Calculated properties

formula	space group	method	remark	result	observed
Cd4As2Br3	Pa-3	revPBE	-	lattice parameter along the a axis 13.156 Å	a = 12.625 Å (150 K, diffraction)
B1 MnO	-	PBE0	-	lattice parameter along the a axis 4.429 Å	a = 4.43 Å (rock salt, powder, 293 K, paramagnetic)
CsCl-type CoAl	-	r²SCANh	-	lattice parameter along the a axis 2.850 Å	a = 2.863 Å (B2)
long-period superstructure ε-Cu3Sn	-	DFT-PBE	-	lattice parameter along the a axis 5.538 Å; lattice parameter b 48.610 Å; length of lattice vector c 4.339 Å	a = 5.52, b = 47.79, c = 4.333 Å (293 K, diffraction, on the paper's own axes)
Na3WO4Cl	P4/nmm	r²SCAN+D3	-	lattice parameter along the a axis 7.417 Å; length of lattice vector c 5.269 Å	a = 7.518, c = 5.36 Å (293 K, diffraction)
Ce7Ni3	P6_3mc	PBE+D3	it relaxed far from the starting structure	lattice parameter along the a axis 9.343 Å; length of lattice vector c 5.888 Å	-
MnP-type PdGe	-	DFT-PBEsol	-	lattice parameter along the a axis 5.734 Å; lattice parameter b 3.556 Å; length of lattice vector c 6.208 Å	a = 5.782, b = 3.481, c = 6.259 Å (diffraction, on the paper's own axes)
Cs2Hg6S7	P42nm	r²SCANh	-	lattice parameter along the a axis 14.120 Å; length of lattice vector c 4.203 Å	a = 14.063, c = 4.189 Å (215 K, diffraction)
Na2CdGe2S6	Cc	LAK	-	lattice parameter along the a axis 7.314 Å; lattice parameter b 12.757 Å; length of lattice vector c 11.756 Å; beta 97.91 degrees	-
filled skutterudite PrFe4P12	-	r²SCAN+rVV10	-	lattice parameter along the a axis 7.781 Å	a = 7.815 Å (filled skutterudite)
tugarinovite (MoO2)	-	vdW-DF2	-	lattice parameter along the a axis 5.675 Å; lattice parameter b 4.964 Å; length of lattice vector c 5.766 Å; beta 119.58 degrees	a = 4.86, c = 2.79 Å (distorted rutile, rutile-type tetragonal cell of distorted structure, on the paper's own axes)
Fe3Al2Si3O12 garnet	-	rev-vdW-DF2	-	lattice parameter along the a axis 11.554 Å	a = 11.526 Å (almandine)
FeGe2	I4/mcm	PBE+D3	-	lattice parameter along the a axis 5.840 Å; length of lattice vector c 4.885 Å	a = 5.899, c = 4.941 Å (diffraction)
orthorhombic OsB2	-	optB88-vdW	-	lattice parameter along the a axis 2.894 Å; lattice parameter b 4.708 Å; length of lattice vector c 4.102 Å	a = 4.685, b = 2.873, c = 4.077 Å (orthorhombic, powder XRD, on the paper's own axes)
NaH3Se2O6	P21/c	optB86b-vdW	-	lattice parameter along the a axis 5.766 Å; lattice parameter b 4.770 Å; length of lattice vector c 11.608 Å; beta 118.59 degrees	-
Ba3Sr2Ti5O15	C2/m	DFT-PBE	-	lattice parameter along the a axis 16.904 Å; length of lattice vector c 6.907 Å; beta 105.79 degrees	-
AuCu3-type LuPd3	-	MS2	-	lattice parameter along the a axis 4.029 Å	a = 4.036 Å (diffraction)
θ-CuAl2	-	BLYP	-	lattice parameter along the a axis 6.128 Å; length of lattice vector c 4.992 Å	a = 6.054, c = 4.894 Å (θ, tetragonal)
kotoite-type Mg3(BO3)2	-	BLYP	-	lattice parameter along the a axis 4.565 Å; lattice parameter b 5.510 Å; length of lattice vector c 8.547 Å	a = 4.497, b = 5.398, c = 8.416 Å (diffraction, on the paper's own axes)
Ce3Ga3Ge2O10S3	P-62c	vdW-DF-cx	-	lattice parameter along the a axis 10.078 Å; length of lattice vector c 7.348 Å	-
Ga2SnGeS6	Fdd2	r²SCANh	-	lattice parameter along the a axis 7.207 Å; lattice parameter b 45.614 Å; length of lattice vector c 11.846 Å	a = 7.229, b = 45.366, c = 11.607 Å (298 K, diffraction, on the paper's own axes)
CuFeS2	I-42d	DFT (LDA)	-	lattice parameter along the a axis 5.035 Å; length of lattice vector c 10.024 Å	a = 5.286, c = 10.41 Å (chalcopyrite)
Tl4Nb2S11	P-1	r²SCAN+rVV10	-	lattice parameter along the a axis 7.724 Å; lattice parameter b 8.868 Å; length of lattice vector c 13.224 Å; α 72.87 degrees; beta 88.82 degrees; unit cell angle ∠(a, b) 85.92 degrees	-
Cs2Sb	Pnma	r²SCAN-L	-	lattice parameter along the a axis 16.451 Å; lattice parameter b 6.440 Å; length of lattice vector c 11.207 Å	a = 15.985, b = 6.319, c = 10.995 Å (diffraction, on the paper's own axes)
fcc Ca	Fm-3m	revTPSS	-	lattice parameter along the a axis 5.517 Å	a = 5.56 Å (α, fcc, 298 K)
CsCuS6	P-1	rev-vdW-DF2	-	lattice parameter along the a axis 7.081 Å; lattice parameter b 10.682 Å; length of lattice vector c 11.181 Å; α 74.62 degrees; beta 86.99 degrees; unit cell angle ∠(a, b) 78.41 degrees	-
beta-HfB2O5	-	DFT-r2SCAN	-	lattice parameter along the a axis 4.379 Å; lattice parameter b 6.898 Å; length of lattice vector c 8.967 Å; beta 90.70 degrees	a = 4.385, b = 6.906, c = 8.976 Å (X-ray diffraction, on the paper's own axes)
spinel CuRh2S4	Fd-3m	OFR2	-	lattice parameter along the a axis 9.767 Å	a = 9.79 Å (spinel)
Bi2Mo3O12	P2_1/c	revPBE+D3	D3 may have made this false; it relaxed far from the starting structure	lattice parameter along the a axis 7.527 Å; lattice parameter b 11.766 Å; length of lattice vector c 11.808 Å; beta 109.62 degrees	-
PbO-type FeTe	-	AM05	-	lattice parameter along the a axis 3.691 Å; length of lattice vector c 6.408 Å	a = 3.82, c = 6.29 Å (295 K, powder X-ray diffraction)
EuIn2As2	P63/mmc	revPBE	-	lattice parameter along the a axis 4.320 Å; length of lattice vector c 18.177 Å	a = 4.205, c = 17.887 Å (hexagonal)
KAg2PS4	I-42m	B3LYP	-	lattice parameter along the a axis 6.679 Å; length of lattice vector c 8.862 Å	a = 6.598, c = 8.155 Å (single crystal, 293 K, single-crystal X-ray diffraction)